According to HSE06, Sr₂La₂O₅ [Cmcm] has a volume of 17.4 Å³ per atom.
At the r2SCAN level, Tb₂O₃ (terbium sesquioxide) [C2/m] shows a volume of 14.0 Å³ per atom. In experiments on it, the volume is 14.19 Å³/atom (diffraction).
According to r2SCAN, Cd₃BeTe₄ [I4̄2m] has a volume of 31.6 Å³ per atom.
According to HSEsol, Li₂Tl₂GeTe₄ [Fmm2] has a volume of 28.3 Å³ per atom.
According to r²SCAN+rVV10, MgAu2 [Pnma] has a volume of 17.1 Å³ per atom.
According to r2SCAN, LaY₂OsSi₂ [Pnma] has a volume of 23.8 Å³ per atom.
At the r2SCAN level, Gd₂ZrO₅ [Cmcm] shows a volume of 16.2 Å³ per atom.
According to optB86b-vdW, sudovikovite (platinum(IV) selenide) has a volume of 20.6 Å³ per atom. Experimentally, it has a volume of 20.18 Å³/atom (diffraction).
According to r2SCAN, NdCu₄Be [P6̄m2] has a volume of 14.6 Å³ per atom.
At the r2SCAN level, NaGdTiO₄ [Pbcm] shows a volume of 12.6 Å³ per atom.
At the r2SCAN level, Pt₅ZnP [P4/mmm] shows a volume of 15.0 Å³ per atom.
According to r2SCAN, CoPdP [P4/nmm] has a volume of 12.5 Å³ per atom.
At the r2SCAN level, hexagonal MnNiGa [P63/mmc] shows a volume of 13.0 Å³ per atom.
According to r2SCAN, ZrTiN [I41md] has a volume of 14.6 Å³ per atom.
At the r²SCAN+rVV10 level, Ba₄Zr₃O₁₀ [I4/mmm] shows a volume of 15.6 Å³ per atom.
According to r2SCAN, Mg₂Zn₁₇ [R3̄m] has a volume of 15.2 Å³ per atom.
At the r2SCAN level, chalcopyrite magnesium silicon diphosphide [I4̄2d] shows a volume of 20.9 Å³ per atom. Experimentally, MgSiP2 (I-42d) has a volume of 20.65 Å³/atom (diffraction).
According to HSE06, InI₂ (indium(II) iodide) [Pnna] has a volume of 47.2 Å³ per atom. When it is measured, the volume is 42.98 Å³/atom (diffraction).
At the r2SCAN level, Zr₂Co₂Pb [Cmmm] shows a volume of 18.3 Å³ per atom.
According to r2SCAN, ZrNb₂W [Fm3̄m] has a volume of 18.2 Å³ per atom.
At the r²SCAN+rVV10 level, ordered ZnTe₀.₈Se₀.₂ [Imm2] shows a volume of 26.9 Å³ per atom.
At the r²SCAN+rVV10 level, Mg₂In₂S₅ [P3̄m1] shows a volume of 22.2 Å³ per atom.
At the r2SCAN level, TiV₂O₄ [C2/m] shows a volume of 10.3 Å³ per atom.
At the optB86b-vdW level, BeHfTe [Cmcm] shows a volume of 19.8 Å³ per atom.